First-principles data

## rutile TaO2 (P42/mnm)
r²SCAN results
remark: has imaginary modes; may be too low, without LO-TO splitting
phonon cutoff frequency: 699 cm-1

## MAX-phase V2GaC
r²SCAN results
phonon cutoff frequency: 715 cm-1
⟨ω_ph⟩: 344 cm-1
Debye temperature Θ_D based on the mean phonon frequency ⟨ω⟩: 659 K
largest frequency gap in the phonon band structure: 269 cm-1
zero-point vibrational energy (ZPVE): 63.9 meV atom⁻¹
constant-volume specific heat capacity at 298 K: 0.424 J/(g K)

## tetragonal Bi1 Cr1 O6 W1 (No. 102)
r2SCAN+U results
phonon cutoff frequency: 821 cm-1
⟨ω_ph⟩: 351 cm-1
Debye temperature Θ_D based on the mean phonon frequency ⟨ω⟩: 673 K
largest frequency gap in the phonon band structure: 56 cm-1
zero-point vibrational energy (ZPVE): 65.2 meV atom⁻¹
constant-volume specific heat capacity at 298 K: 0.319 J/(g K)

## PbCl2-type BaBrCl
r2SCAN+rVV10 results
phonon cutoff frequency: 189 cm-1
frequency of the highest longitudinal optical (LO) mode at the Γ point: 189 cm-1
⟨ω_ph⟩: 103 cm-1
Debye temperature Θ_D based on the mean phonon frequency ⟨ω⟩: 198 K
largest frequency gap in the phonon band structure: 0 cm-1
zero-point vibrational energy (ZPVE): 19.2 meV atom⁻¹

## dashkovaite (C2H6MgO6)
r2SCAN+rVV10 results
phonon cutoff frequency: 3499 cm-1
frequency of the highest longitudinal optical (LO) mode at the Γ point: 3498 cm-1
⟨ω_ph⟩: 999 cm-1
Debye temperature Θ_D based on the mean phonon frequency ⟨ω⟩: 1917 K
largest frequency gap in the phonon band structure: 1301 cm-1
zero-point vibrational energy (ZPVE): 185.9 meV atom⁻¹

## Sc3CrO6 (R-3)
r2SCAN+U results
phonon cutoff frequency: 723 cm-1
frequency of the highest longitudinal optical (LO) mode at the Γ point: 721 cm-1
⟨ω_ph⟩: 390 cm-1
Debye temperature Θ_D based on the mean phonon frequency ⟨ω⟩: 748 K
largest frequency gap in the phonon band structure: 12 cm-1
zero-point vibrational energy (ZPVE): 72.5 meV atom⁻¹

## V6O13 (Fmmm)
r2SCAN+U results
remark: has imaginary modes; may be too low, without LO-TO splitting
phonon cutoff frequency: 905 cm-1

## tetragonal Bi2 Br1 Nd1 O4 (No. 123)
r²SCAN results
phonon cutoff frequency: 554 cm-1
⟨ω_ph⟩: 244 cm-1
Debye temperature Θ_D based on the mean phonon frequency ⟨ω⟩: 469 K
largest frequency gap in the phonon band structure: 0 cm-1
zero-point vibrational energy (ZPVE): 45.4 meV atom⁻¹
constant-volume specific heat capacity at 298 K: 0.244 J/(g K)

## monoclinic I5 Rb6 (No. 12)
r2SCAN+rVV10 results
remark: may be too low, without LO-TO splitting
phonon cutoff frequency: 94 cm-1

## cubic Cs2 F6 K1 Rh1 (No. 225)
r²SCAN results
phonon cutoff frequency: 549 cm-1
frequency of the highest longitudinal optical (LO) mode at the Γ point: 549 cm-1
⟨ω_ph⟩: 214 cm-1
Debye temperature Θ_D based on the mean phonon frequency ⟨ω⟩: 411 K
largest frequency gap in the phonon band structure: 215 cm-1
zero-point vibrational energy (ZPVE): 39.8 meV atom⁻¹

## rhombohedral P
r2SCAN+rVV10 results
phonon cutoff frequency: 446 cm-1
⟨ω_ph⟩: 266 cm-1
Debye temperature Θ_D based on the mean phonon frequency ⟨ω⟩: 510 K
largest frequency gap in the phonon band structure: 23 cm-1
zero-point vibrational energy (ZPVE): 49.4 meV atom⁻¹
constant-volume specific heat capacity at 298 K: 0.696 J/(g K)
measured: P (Cmce): Debye temperature = 306 K (single crystal, calorimetric, relaxation calorimetry)

## EuIrAgH6 (F-43m)
r²SCAN results
remark: may be too low, without LO-TO splitting
phonon cutoff frequency: 2018 cm-1

## monoclinic Mg1 O6 V2 (No. 15)
r²SCAN results
phonon cutoff frequency: 1054 cm-1
frequency of the highest longitudinal optical (LO) mode at the Γ point: 1053 cm-1
⟨ω_ph⟩: 415 cm-1
Debye temperature Θ_D based on the mean phonon frequency ⟨ω⟩: 797 K
largest frequency gap in the phonon band structure: 60 cm-1
zero-point vibrational energy (ZPVE): 77.2 meV atom⁻¹

## tetragonal Ba2 F1 Fe1 O3 (No. 129)
r2SCAN+U results
phonon cutoff frequency: 628 cm-1
frequency of the highest longitudinal optical (LO) mode at the Γ point: 607 cm-1
⟨ω_ph⟩: 246 cm-1
Debye temperature Θ_D based on the mean phonon frequency ⟨ω⟩: 473 K
largest frequency gap in the phonon band structure: 22 cm-1
zero-point vibrational energy (ZPVE): 45.8 meV atom⁻¹

## trigonal Mg5 Mn1 Sb4 (No. 156)
r2SCAN+rVV10 results
phonon cutoff frequency: 297 cm-1
frequency of the highest longitudinal optical (LO) mode at the Γ point: 263 cm-1
⟨ω_ph⟩: 150 cm-1
Debye temperature Θ_D based on the mean phonon frequency ⟨ω⟩: 288 K
largest frequency gap in the phonon band structure: 0 cm-1
zero-point vibrational energy (ZPVE): 27.9 meV atom⁻¹

## orthorhombic Ru2 Si1 (No. 62)
r²SCAN results
phonon cutoff frequency: 390 cm-1
⟨ω_ph⟩: 227 cm-1
Debye temperature Θ_D based on the mean phonon frequency ⟨ω⟩: 435 K
largest frequency gap in the phonon band structure: 38 cm-1
zero-point vibrational energy (ZPVE): 42.2 meV atom⁻¹
constant-volume specific heat capacity at 298 K: 0.291 J/(g K)

## BaSrCu2O4 (Amm2)
r²SCAN results
phonon cutoff frequency: 653 cm-1
frequency of the highest longitudinal optical (LO) mode at the Γ point: 645 cm-1
⟨ω_ph⟩: 263 cm-1
Debye temperature Θ_D based on the mean phonon frequency ⟨ω⟩: 505 K
largest frequency gap in the phonon band structure: 0 cm-1
zero-point vibrational energy (ZPVE): 48.9 meV atom⁻¹

## BaYSe2F (P4/mmm)
r2SCAN+rVV10 results
phonon cutoff frequency: 527 cm-1
frequency of the highest longitudinal optical (LO) mode at the Γ point: 493 cm-1
⟨ω_ph⟩: 141 cm-1
Debye temperature Θ_D based on the mean phonon frequency ⟨ω⟩: 270 K
largest frequency gap in the phonon band structure: 166 cm-1
zero-point vibrational energy (ZPVE): 26.2 meV atom⁻¹

## monoclinic Al1 B12 C2 (No. 8)
r²SCAN results
remark: may be too low, without LO-TO splitting
phonon cutoff frequency: 1194 cm-1

## monoclinic Cl7 K2 Nb3 O5 (No. 15)
r²SCAN results
phonon cutoff frequency: 955 cm-1
⟨ω_ph⟩: 240 cm-1
Debye temperature Θ_D based on the mean phonon frequency ⟨ω⟩: 461 K
largest frequency gap in the phonon band structure: 87 cm-1
zero-point vibrational energy (ZPVE): 44.7 meV atom⁻¹
constant-volume specific heat capacity at 298 K: 0.536 J/(g K)

## monoclinic Ge2 O6 Sn1 (No. 15)
r²SCAN results
phonon cutoff frequency: 1005 cm-1
frequency of the highest longitudinal optical (LO) mode at the Γ point: 1005 cm-1
⟨ω_ph⟩: 411 cm-1
Debye temperature Θ_D based on the mean phonon frequency ⟨ω⟩: 788 K
largest frequency gap in the phonon band structure: 73 cm-1
zero-point vibrational energy (ZPVE): 76.4 meV atom⁻¹

## BaLa2In2O7 (P42/mnm)
r²SCAN results
phonon cutoff frequency: 673 cm-1
⟨ω_ph⟩: 263 cm-1
Debye temperature Θ_D based on the mean phonon frequency ⟨ω⟩: 505 K
largest frequency gap in the phonon band structure: 0 cm-1
zero-point vibrational energy (ZPVE): 48.9 meV atom⁻¹
constant-volume specific heat capacity at 298 K: 0.337 J/(g K)

## monoclinic Al1 Bi1 S3 (No. 14)
r2SCAN+rVV10 results
phonon cutoff frequency: 460 cm-1
frequency of the highest longitudinal optical (LO) mode at the Γ point: 460 cm-1
⟨ω_ph⟩: 219 cm-1
Debye temperature Θ_D based on the mean phonon frequency ⟨ω⟩: 421 K
largest frequency gap in the phonon band structure: 0 cm-1
zero-point vibrational energy (ZPVE): 40.8 meV atom⁻¹

## orthorhombic Ca2 Cl1 O4 V1 (No. 57)
r²SCAN results
phonon cutoff frequency: 944 cm-1
frequency of the highest longitudinal optical (LO) mode at the Γ point: 938 cm-1
⟨ω_ph⟩: 335 cm-1
Debye temperature Θ_D based on the mean phonon frequency ⟨ω⟩: 642 K
largest frequency gap in the phonon band structure: 341 cm-1
zero-point vibrational energy (ZPVE): 62.2 meV atom⁻¹